Simulation summary

Ti2CuAl (No. 47), (110)-oriented surface, film 6.9 angstroms in thickness; LDA (remark: doubtful: it includes the strain energy of another functional's geometry); surface energy 2.00 J/m2
Mo4S3Te5 (Pm); rev-vdW-DF2; mean electron mass 0.59 m_e
NaLiSe (No. 216), (110)-oriented surface, film 13.8 angstroms in thickness; HSE06@PBE (remark: doubtful: the cells may differ in a second way, such as a distortion that only some of them made, so their differences needn't come from the stated change); calculated band gap 3.12 eV
Bi2Sb2S3Te3, Hf_Sb defect (site 1 of 2) in a sheet, 1 in every 4 substituted; PBE (remark: doubtful); work function 4.49 eV
ScNbS2Se2 (No. 12); PET-OMat-S (machine-learned potential) (remark: doubtful: it includes the strain energy of another functional's geometry); energy of formation -1.14 eV/atom
ordered ZnS0.5Se0.5 (No. 160); PBEsol; lattice constant a 3.881 Å; lattice constant c 19.04 Å; density 4.851 g/cm³; mean distance to the nearest neighbour 2.347 Å; shortest distance between two atoms 2.314 Å
dhcp Al, (0001)-oriented surface, film 16.5 angstroms in thickness; r2SCAN; surface energy 0.95 J/m2; vs observed: Al (Fm-3m): mean surface energy = 1.14 J/m² (in ultra high vacuum or helium)
PtNi3Si4 (No. 146), Si_Pt^{0} defect, 32-site supercell, all Δμ = 0 relative to the elemental phases; r2SCAN; defect formation energy 3.02 eV
beta-Ga2Se3 (Cc), (010) surface, 11.7 Å film; LDA; calculated smallest direct gap 1.294 eV; vs observed: bulk Ga2Se3 (β, Cc): band gap = 1.98 eV (300 K, electrical)
ordered Sr0.5Ca0.5Br2 (No. 166), (11-20)-oriented surface, film 5.2 angstroms in thickness; RPBE; electron affinity 2.14 eV
ThCr2Si2-type BaRu2As2, Si_As defect, 10% Si-doped; r2SCAN; density of states within about 0.4 eV of the Fermi level 0.350 states/eV per atom
Ge3Bi3SbAs2Se12, sheet; r2SCAN+rVV10 (remark: doubtful); electron affinity 4.72 eV
HfTa2Nb2C5 (Cm); PBEsol; lattice constant a 9.999 Å; lattice constant b 4.476 Å; lattice constant c 7.070 Å; density 11.67 g/cm³; mean distance to the nearest neighbour 2.221 Å; β of the conventional cell 135.0 °
SrMnSbF (No. 129), Zn_Mn defect, 1 in every 8 substituted; PBE+U; net spin moment of the cell 5 μB; largest spin moment on one atom 4.563 μB
Sn3CGe2 (No. 156), Ge_i^{0} defect, supercell of 24 atoms; r2SCAN; density of states within about 0.4 eV of the Fermi level 0.237 states/eV per atom
Se5S (No. 5), Va_Se^{0} defect (site 3 of 3), 36-atom supercell, Se-rich conditions; PBE+D3(BJ); defect formation energy 1.31 eV
MgZn2O3 (Cmc21); WC; calculated band gap 1.72 eV; vs observed: MgZn2O3 (alloy, P63mc): band gap = 3.99 eV (film, optical transmission)
ordered In0.4Ga0.6N (No. 5); PBE+D3(BJ); calculated widest gap near the Fermi level 0.743 eV; calculated gap between filled and empty levels 0.743 eV; vs observed: In0.4Ga0.6N (alloy, P63mc): band gap = 2.05 eV (film, optical transmission)
Nb3B2 (No. 127); PBE; density of states within about 0.2 eV of the Fermi level 0.269 states/eV per atom
NbNO (No. 109), (100)-oriented surface, film 3.9 angstroms in thickness; SCAN; electron affinity 4.89 eV
Sc2AlN3 (No. 12); PET-MAD-S 1.6 (machine-learned potential); shear modulus (Hill average) 171.1 GPa; Young's modulus (Hill average) 402.8 GPa; highest zone-centre vibration of the computed cell 679.3 cm⁻¹
In2Ga2S3Se (P3m1), Cl substituting for S (site 3 of 3), 1 in 12; LDA (remark: doubtful: it includes the strain energy of another functional's geometry); substitution energy 0.39 eV
Zn4SSeTe2 (No. 8); PBE; shortest distance between two atoms 2.369 Å
GaAl2AsP2 (No. 44); GFN1-xTB (tight binding); bulk modulus 67 GPa
YScAlN3 (P3m1); PET-MAD-S 1.6 (machine-learned potential); elastic constant C44 129.3 GPa
NbW2MoSe8 (No. 187), Bi_W defect, 25% Bi-doped; rev-vdW-DF2; density of states within about 0.4 eV of the Fermi level 0.325 states/eV per atom
ordered In0.5Al0.5N (No. 166), In_Al^{0} defect, supercell of 28 atoms; PBEsol; mean outward shift of the defect site's first shell of neighbours 0.127 Å; largest shift of a host atom 0.128 Å
C54-TiSi2, (001)-oriented surface, film 8.4 angstroms in thickness; optB86b-vdW (remark: doubtful: it includes the strain energy of another functional's geometry); surface energy 2.17 J/m2
Sc2Co2SnSi (Fmm2); PBEsol; net moment 0.00 μB/atom
Hf2ZrTi2N5 (I4/mmm), (110) surface, 6.6 Å film; PW91; work function 2.22 eV
CaFCl, Va_F^{0} defect (site 1 of 3) in a sheet, supercell of 36 atoms; PBE+D3 (remark: doubtful); work function 2.86 eV
MgAl4 (No. 2), (010)-oriented surface, film 18.8 angstroms in thickness; PET-OMAD-S (machine-learned potential) (remark: doubtful); surface energy 0.98 J/m2